Simulation summary

monoclinic Pb8 S3 Se5 [Pm, No. 6], +0.8% equibiaxial strain in (001) by rev-vdW-DF2 (remark: doubtful) → hole mass (harmonic mean over directions) 0.138 m_e
Ga2 In2 S1 Se3, ultrathin sheet, -0.75% in-plane biaxial strain by DFT (PBE) (remark: doubtful) → hole mass (harmonic mean over directions) 2.952 m_e
orthorhombic Cl4 Cu1 Rb2 [Cmce, No. 64], -1% equibiaxial strain in (001) by SevenNet-0 (machine-learned potential) → energy relative to the unstrained cell 0.567 meV/atom, mean in-plane stress, positive in tension -0.316 GPa
cubic Ni3 Pd1 [Fm-3m, No. 225], at a pressure of 7.5 GPa by DFT-LDA → magnetic moment 0.37 μB per atom; vs measured: Ni0.75Pd0.25 (alloy, Fm-3m) at ambient pressure: saturation moment per atom = 0.59 μB
trigonal Ge2 Si1 Sn1 [P3m1, No. 156], ε_[1-100] = +3.6%, uniaxial by DFT (PBE) → lattice constant a 4.274 Å, lattice constant c 13.66 Å, density 4.596 g/cm³, mean distance to the nearest neighbour 2.512 Å, shortest distance from Ge to its first shell of neighbours 2.442 Å, longest distance from Ge to its first shell of neighbours 2.686 Å
zinc-blende CdSe [F-43m, No. 216] by PBE+D3(BJ) (remark: doubtful) → static dielectric constant 11.6; vs measured: CdSe (P63mc): static permittivity = 9.7 (low frequency)
cubic Mn1 Ni2 Si1 [Fm-3m, No. 225] by DFT (PBEsol) → density 7.495 g/cm³, mean distance to the nearest neighbour 2.434 Å, lattice constant a 5.621 Å, mean distance from the Ni site to its 8 nearest neighbours 2.434 Å
trigonal Al1 Cu3 [P-3m1, No. 164] by DFT (PBE) → density 7.035 g/cm³, mean distance to the nearest neighbour 2.574 Å, lattice constant a 2.679 Å, lattice constant c 8.263 Å, mean distance from the Cu site to its 12 nearest neighbours 2.628 Å
hexagonal I2 K1 P1 Pb2 [P-6m2, No. 187], at a pressure of 2 GPa by r2SCAN meta-GGA → calculated smallest direct gap 0.519 eV
monoclinic Cu1 Li2 O2 [C2/c, No. 15] by WC → density of states within about 0.2 eV of the Fermi level 0.600 states/eV per atom
PbZnSe2 [P-6m2] by optB88-vdW → formation energy -0.43 eV per atom
tetragonal S2 Se1 Sn4 Te1 [I-4m2, No. 119] by MACE-MPA-0 (machine-learned potential) → formation energy -0.36 eV per atom
monoclinic Ge1 Hf1 O8 Ti2 [P2, No. 3], +2.4% equibiaxial strain in (001) by DFT (PBEsol) → energy relative to the unstrained cell 11.74 meV/atom, mean in-plane stress, positive in tension 6.708 GPa
monoclinic Fe3 Ni1 P4 [Pm, No. 6], ε_[100] = -1.5%, uniaxial by DFT (PBEsol) → volume 11.1 Å³ per atom
orthorhombic Hf1 N1 Ti1 [Cmmm, No. 65], -2% equibiaxial strain in (010) by DFT (PBE) → volume 13.5 Å³ per atom
LaPdAl3 [I4mm] by rev-vdW-DF2 → density of states within about 0.2 eV of the Fermi level 0.497 states/eV per atom
hexagonal Ag1 Al3 [P-6m2, No. 187] by r2SCAN meta-GGA → density of states within about 0.2 eV of the Fermi level 0.309 states/eV per atom, mean Fermi velocity 11.04 10⁵ m/s
AsSbSe3 [Pnma] by r2SCAN0 → calculated smallest direct gap 1.760 eV
orthorhombic Fe2 Mn1 Ni9 [Cmmm, No. 65], -0.8% equibiaxial strain in (001) by DFT (PBEsol) → density of states within about 0.4 eV of the Fermi level 0.829 states/eV per atom, spin polarisation near the Fermi level -33.37 %, largest spin moment on one atom 3.211 μB, energy relative to the unstrained cell 1.222 meV/atom, mean in-plane stress, positive in tension -2.311 GPa
triclinic Mn1 O6 W2 [P1, No. 1] by r2SCAN meta-GGA → magnetic moment 0.70 μB per atom
wurtzite ZnTe [P63mc] by DFT-LDA → volume 27.3 Å³ per atom; vs measured: volume = 27.59 Å³/atom (diffraction)
delta′-NbN, initial structure: P63/mmc by SevenNet-l3i5 (machine-learned potential) → volume 11.0 Å³ per atom; vs measured: volume = 10.55 Å³/atom (diffraction)
β-NaS, ε_[0001] = -0.5%, uniaxial by PBE+D4 → volume 21.8 Å³ per atom; vs measured: unstrained NaS (R-3m): volume = 26.23 Å³/atom (diffraction)
face-centered cubic Ti by DFT (PBE) → volume 17.3 Å³ per atom; vs measured: Ti (P63/mmc): volume = 17.66 Å³/atom (diffraction)